{"formula": "YCl2", "sg": "P6_3/mmc", "xc": "r2SCAN+D4", "V/N [Å3/atom]": 25.9}
{"formula": "La4YON4", "sg": "Cm", "xc": "r2SCAN+rVV10", "V/N [Å3/atom]": 17.3}
{"formula": "LuV21Te22Se17S3", "sg": "Cm", "xc": "DFT-r2SCAN", "V/N [Å3/atom]": 24.3}
{"formula": "TlGa9(OH)10F20", "sg": "P-1", "xc": "DFT-r2SCAN", "V/N [Å3/atom]": 9.4}
{"formula": "Ta4Mo9Sb2As2", "sg": "C2/m", "case": "non-spin-polarized", "xc": "DFT-r2SCAN", "V/N [Å3/atom]": 17.3}
{"formula": "TmMg2 Laves phase", "xc": "DFT-r2SCAN", "V/N [Å3/atom]": 25.1}
{"formula": "LaSI", "sg": "Pbca", "xc": "DFT-r2SCAN", "V/N [Å3/atom]": 32.5}
{"formula": "Sn2GeS3", "sg": "Pmn2_1", "xc": "r2SCAN+rVV10", "V/N [Å3/atom]": 23.4}
{"formula": "Sc2Ti2C3", "sg": "C2/m", "xc": "DFT-r2SCAN", "V/N [Å3/atom]": 13.4}
{"formula": "Li2TaNbO4", "sg": "Pm", "xc": "r2SCAN+rVV10", "V/N [Å3/atom]": 9.8}
{"formula": "CoGa3O6", "sg": "P2_1/m", "xc": "DFT-r2SCAN", "V/N [Å3/atom]": 10.1}
{"formula": "Hf2TeSe3", "sg": "C2/m", "xc": "r2SCAN+rVV10", "V/N [Å3/atom]": 26.9}
{"formula": "NiMn3Mo2N6", "sg": "R-3m", "xc": "DFT-r2SCAN", "V/N [Å3/atom]": 9.5}
{"formula": "TaW6Pt", "sg": "P4/nmm", "xc": "DFT-r2SCAN", "V/N [Å3/atom]": 16.1}
{"formula": "MgBe2(PO4)2", "sg": "R3", "xc": "DFT-HSE06", "V/N [Å3/atom]": 10.8}
{"formula": "CuMnS2", "sg": "Pna2_1", "xc": "DFT-r2SCAN", "V/N [Å3/atom]": 19.0}
{"formula": "BaHf6N8", "sg": "P-31m", "xc": "DFT-r2SCAN", "V/N [Å3/atom]": 16.9}
{"formula": "WO2", "sg": "P6_3/mmc", "experimental value": "WO2 (P21/c): volume 11.09 Å³/atom (diffraction)", "xc": "HSE06+D3", "V/N [Å3/atom]": 11.0}
{"formula": "GaPaSe4", "sg": "P4/nbm", "xc": "DFT-r2SCAN", "V/N [Å3/atom]": 26.6}
{"formula": "CsTlTe2", "sg": "C2/c", "xc": "r2SCAN+rVV10", "V/N [Å3/atom]": 43.9}
{"formula": "Ta2OsB2", "sg": "Pmmn", "xc": "DFT-PBEsol", "V/N [Å3/atom]": 11.7}
{"formula": "CsLiTi2Ir11Sb2", "sg": "P4/mmm", "xc": "DFT-r2SCAN", "V/N [Å3/atom]": 18.0}
{"formula": "YCo4B4", "sg": "P4_2/n", "xc": "DFT-r2SCAN", "V/N [Å3/atom]": 10.0}
{"formula": "AgPb3BiTe5", "sg": "Cm", "xc": "r2SCAN+rVV10", "V/N [Å3/atom]": 32.2}
{"formula": "TaCu3Po4", "sg": "P-43m", "xc": "r2SCAN+rVV10", "V/N [Å3/atom]": 27.4}
{"formula": "Ac2AsP", "sg": "P6_3/mmc", "xc": "r2SCAN+rVV10", "V/N [Å3/atom]": 32.4}
{"formula": "ThO2", "sg": "P6_3/mmc", "experimental value": "ThO2 (Fm-3m): volume 14.63 Å³/atom (diffraction)", "xc": "HSE06+D3", "V/N [Å3/atom]": 14.2}
{"formula": "LiHCO3", "sg": "P2_1/c", "xc": "r2SCAN+rVV10", "V/N [Å3/atom]": 8.1}
{"formula": "MgMoO4", "sg": "P-1", "experimental value": "MgMoO4 (C2/m): volume 13.23 Å³/atom (293 K, diffraction)", "xc": "DFT-r2SCAN", "V/N [Å3/atom]": 10.9}
{"formula": "AgCu4ZnO8", "sg": "Cm", "xc": "DFT-r2SCAN", "V/N [Å3/atom]": 10.6}
{"formula": "MnAl30GeO48", "sg": "P1", "xc": "PBE0", "V/N [Å3/atom]": 8.4}
{"formula": "YSb5O14", "sg": "P2_1", "xc": "DFT-r2SCAN", "V/N [Å3/atom]": 12.0}